DFT (PBEsol) run on SnGePb (P3m1) finished: formation energy = 0.24 eV/atom
r²SCAN+D3(BJ) run on GeCu₂O₄ (C2/c), under uniaxial strain of +2.4% in the [100] direction, other dimensions fixed finished: largest spin moment on one atom = 0.683 μB; vs observed: GeCu2O4 (I41/amd): ordered moment 0.89 μB (for Cu, roughly, at 2 K, by neutron diffraction, on a powder)
SOGGA11 run on BaCaPd₄Zn₄ (Cmmm) finished: volume = 21.3 Å³/atom
WC run on LuLaC₂ (R-3m) finished: density of states within about 0.2 eV of the Fermi level = 1.257 states/eV per atom
DFT (PBEsol) run on CaPdAg₄ (F-43m) finished: density of states within about 0.2 eV of the Fermi level = 0.260 states/eV per atom
HISS run on chalcopyrite cadmium tin arsenide finished: volume = 27.8 Å³/atom
r²SCAN+SOC run on SrB₂PtO₆ (R-3), +3% biaxial strain parallel to (11-20), zero out-of-plane strain finished: theoretical band gap = 2.47 eV
r2SCAN meta-GGA run on CrB-type YGe (Cmcm) finished: density = 5.901 g/cm³, mean distance to the nearest neighbour = 2.829 Å, lattice constant a = 4.280 Å, lattice constant b = 10.73 Å, lattice constant c = 3.958 Å, mean distance from the Ge site to its 9 nearest neighbours = 2.962 Å; vs observed: a = 4.262, b = 10.694, c = 3.941 Å (powder, diffraction, on the paper's own axes)